Formula, Symmetry, System, Theory, Remark, Result, lab value
molybdenum mononitride, P-6m2, -, r²SCAN, -, volume per atom 10.0 Å³/atom, MoN (P63mc): volume 10.01 Å³/atom (diffraction)
ZrRh2Si2, I4/mmm, -, r²SCAN, -, bulk elastic modulus 203 GPa, -
ZnMnBaAs2, P4/nmm, -, r2SCAN+rVV10, -, volume per atom 22.8 Å³/atom, -
potassium cuprate(III), Cmcm, -, GGA-PBE, -, volume per atom 20.4 Å³/atom, volume 17.33 Å³/atom (diffraction)
sodium peroxide, P-62m, "ion: Na, by: vacancy, directions: 1", a learned potential (on structures that it relaxed and DFT didn't), -, MLIP migration energy for vacancy-mediated Na diffusion along the most favorable pathway 0.49 eV, -
TaTlBr6, I-4, -, vdW-DF-cx, -, density ρ 5.40 g cm⁻³; energy relative to competing phases 20 meV per atom, -
KInC2N4, C2/c, -, r²SCAN, -, ΔHf -0.27 eV atom⁻¹, -
CoBe2BO3F3, Cm, -, r2SCAN+U+rVV10, -, ΔHf -2.69 eV atom⁻¹, -
WFeCl5, C2/m, element: W, PBEsol+U+V, -, mean linear-response U 3.10 eV; mean linear-response V (metal–ligand) 0.23 eV; d character of the VBM (PBEsol+U+V) 59 %, -
AlAcSi2, P-3m1, -, r²SCAN, -, bulk elastic modulus 73 GPa, -
BiLaTe, Pnma, -, r²SCAN, -, ΔHf -1.37 eV atom⁻¹, -
palladium dichloride, C2/m, -, r2SCAN+rVV10, -, total magnetic moment per atom 0.00 μ_B/atom, -
KUO2(AsO4), Cmme, -, GGA-PBE, -, density ρ 4.06 g cm⁻³; energy relative to competing phases -22 meV per atom; cohesive energy per atom 5.47 eV atom⁻¹, -
FeSeCl7, P1, -, r2SCAN+rVV10, -, density ρ 2.67 g cm⁻³; energy relative to competing phases 3 meV per atom; cohesive energy per atom 2.67 eV atom⁻¹, -
Cu2BaAs2, I4/mmm, -, GGA-PBEsol, -, density ρ 6.97 g cm⁻³; N(EF) 0.46 per eV per atom, -
SnCu2S4, I-4, -, r²SCAN, the magnetic order is undecided, maximum local magnetic moment 0.16 μ_B; magnetization 0.06 T; Fermi-level spin polarization magnitude 6 %; energy gain of the FM state over the most stable alternative spin configuration 1.8 meV per magnetic atom, -
rubidium tetrafluoroborate, I4_1/amd, start: r²SCAN, GW (G₀W₀@r2SCAN), -, theoretical bandgap 13.07 eV, -
Pt3Y2Ge5, Ibam, -, r²SCAN, -, total magnetic moment per atom 0.00 μ_B/atom, -
CoK2O3, Cmcm, -, r2SCAN+U, -, volume per atom 14.9 Å³/atom, -
CoBe4C, Cmcm, "element: Be, temperature: 1200, vacancies: 2", "PET-OMat, by classical dynamics", -, "log10 of the Be tracer diffusion coefficient (or its upper bound) at 1200 K with 2% Be vacancies, from MD with a universal interatomic potential -6.35 cm²/s; Arrhenius barrier E_act for Be diffusion at a vacancy fraction of 2% on Be sites, by MD with a universal ML force field 0.57 eV", -
LuNi3B2, P6/mmm, -, r²SCAN, -, ΔHf -0.50 eV atom⁻¹, -
Cs2CaSnCl6, Fm-3m, -, HSE, -, theoretical bandgap 4.46 eV, -
Ba2ZnF6, Cmce, -, r²SCAN, -, volume per atom 15.1 Å³/atom, -
Ba3B4O8Cl2, P2/c, -, r2SCAN+rVV10, -, total magnetic moment per atom 0.00 μ_B/atom, -
pyrochlore Ru2Cd2O7, -, -, r²SCAN, -, volume per atom 11.8 Å³/atom, -
CrThH8, Amm2, -, r²SCAN, -, density ρ 6.50 g cm⁻³; cohesive energy per atom 3.03 eV atom⁻¹; N(EF) 0.047 per eV per atom, -
magnesium heptaboride, Cmmm, -, GGA-PBE, -, total magnetic moment per atom 0.00 μ_B/atom, -
MoWO4, Cmmm, -, r2SCAN+U, -, density ρ 8.08 g cm⁻³; energy relative to competing phases -52 meV per atom, -
Th6FeGe3, Immm, -, r²SCAN, -, theoretical bandgap 0.00 eV, -
InNaK2P2, Ibam, -, GGA-PBE, -, total magnetic moment per atom 0.00 μ_B/atom, -
Al3PtNi2, P-3m1, -, r²SCAN, -, ΔHf -0.79 eV atom⁻¹, -
PtNiK2O6, C2/c, -, r2SCAN+U, -, ΔHf -0.98 eV atom⁻¹, -